Calculated properties

Task: estimate the r²SCAN result for Nb3Mo3C4 (P4mm) ((001) biaxial strain, ε∥ = +1.6%, ε⊥ = 0).
Answer: density of states within about 0.2 eV of the Fermi energy 0.464 states/eV per atom, strain energy Es 12.27 meV per atom and average in-plane stress (σxx + σyy)/2 (tensile > 0) 9.777 GPa

Q: What does r²SCAN give for SrCaSi (Pnma) (+1% biaxial strain in the (001) plane)?
A: The computed energy band gap is 0.71 eV.

Q: What does PBE give for Mn6Pt5Ni (Pmmm)?
A: The density of states within about 0.4 eV of the Fermi energy is 0.539 states/eV per atom, the near-EF spin polarization is -12.90 % and the largest atomic spin magnetic moment is 3.845 μB.

Task: estimate the r²SCAN result for MAX-phase Cr2CGe.
Answer: average volume per atom 11.0 A^3/atom

Task: estimate the MACE-MPA-0 (machine-learned potential) result for Ga3AlSb4 (P3m1).
Answer: average volume per atom 29.8 A^3/atom

Task: estimate the PBEsol result for InGaAlSb3 (P3m1) (uniaxial [11-20] strain of +3.6%).
Answer: a-axis length 4.434 Å, unit-cell edge length c 10.78 Å, mass density 5.098 g cm⁻³, mean nearest-neighbour (NN) spacing 2.685 Å, minimum distance from Sb to its nearest neighbors 2.646 Å and maximum distance from Sb to its first-shell neighbors 2.821 Å

Task: estimate the rSCAN result for ordered Cs0.5Na0.5PbI3 (P4/mmm) (remark: doubtful: it includes the strain energy of another functional's geometry).
Answer: E_f -1.12 eV per atom

Q: What does HSE06@PBE give for ordered Ge0.25Si0.75O2 (C2/m) (biaxially strained by -1% in the (100) plane)?
A: The computed minimum direct band gap is 6.133 eV.

Task: estimate the r²SCAN result for Sr2FeNbO6 (strontium iron niobate) (P4/mmm) ((110) biaxial strain, ε∥ = +4.5%, ε⊥ = 0).
Answer: density of states within about 0.2 eV of the Fermi energy 0.147 states/eV per atom, near-EF spin polarization -65.91 %, largest atomic spin magnetic moment 4.022 μB, strain energy Es 52.64 meV per atom and average in-plane stress (σxx + σyy)/2 (tensile > 0) 13.51 GPa

Q: What does rev-vdW-DF2 give for NbRh (Pmma) (remark: doubtful: it includes the strain energy of another functional's geometry)?
A: The E_f is -0.41 eV per atom.

Q: What does PBE give for Cs2PbSnCl6 (P4/m) (uniaxial [110] strain of -3%)?
A: The average volume per atom is 35.5 A^3/atom.

Q: What does PBE give for galena (lead(II) sulfide) (Fm-3m) (uniaxial strain ∥ [110]: +4.5%, transverse dimensions constant) (remark: doubtful)?
A: The relative permittivity εr (electronic contribution, averaged over directions) is 14.83 and the n∞ (orientational average) is 3.851.
In experiments on unstrained PbS (Fm-3m), the refractive index is 3.9 (at 589 nm). In experiments on unstrained PbS (cubic, Fm-3m), the electronic permittivity is 17.2.

Task: estimate the GFN1-xTB (tight binding) result for ordered Sn0.2Si0.8C (I-4m2) (biaxially strained by -1.5% in the (100) plane).
Answer: conduction-band effective mass 0.44 m_e

Task: estimate the PW91 result for L12 TaCo3 (Pm-3m).
Answer: density of states within about 0.2 eV of the Fermi energy 1.027 states/eV per atom, Fermi-surface average of vF 2.490 10⁵ m/s, modulus of rigidity (Hill average) 134.6 GPa, Hill-averaged Young's modulus 343.1 GPa, elastic stiffness coefficient c11 374.3 GPa and elastic stiffness coefficient c12 193.8 GPa

Q: What does MACE-MPA-0 (machine-learned potential) give for ordered NbAs0.125P0.875 (C2) (remark: without LO-TO splitting)?
A: The highest phonon wavenumber at q = 0 (without LO–TO splitting) is 287 1/cm.

Task: estimate the PBEsol result for CoAg2Al (P3m1) (spins alternating (0001) planes).
Answer: net magnetization 0.00 μB/atom

Q: What does PBE give for weberite-type Y3TaO7 (C222_1)?
A: The average volume per atom is 13.5 A^3/atom.
Experimentally, it has a volume of 13.17 Å³/atom (diffraction).

Q: What does PW91 give for YPb2TaO6 (Amm2) (+4.5% uniaxial strain along [010], other dimensions held)?
A: The orientationally averaged effective hole mass (harmonic average) is 0.800 m_e, the strain energy Es is 12.77 meV per atom and the uniaxial stress σ (positive in tension) is 5.387 GPa.

Q: What does WC give for ScVNb2O8 (C222)?
A: The net magnetization is 0.15 μB/atom.

Q: What does PBEsol give for Sr4As2O (I4/mmm) (remark: without LO-TO splitting)?
A: The highest phonon wavenumber at q = 0 (without LO–TO splitting) is 357 1/cm.

Task: estimate the PBEsol result for Cr6BSnSi (P-6).
Answer: E_f -0.06 eV per atom

Q: What does WC give for KNb4O5F (P4/mmm)?
A: The average volume per atom is 13.1 A^3/atom.
Experimentally, KNb4O5F (P4/mmm) has a volume of 13.15 Å³/atom (diffraction).

Task: estimate the PBE result for calcite-type aluminum orthoborate.
Answer: a-axis length 4.505 Å, unit-cell edge length c 13.92 Å, mass density 3.493 g cm⁻³ and mean nearest-neighbour (NN) spacing 1.498 Å
Measurements on it find a = 4.464, c = 13.745 Å (diffraction).

Task: estimate the PBE result for ordered Hf0.5Ti0.5O2 (Pc) (uniaxial [100] strain of +1%) (remark: doubtful: the differences between the cells may be largely numerical noise or rounding).
Answer: conduction-band effective mass 2.06 m_e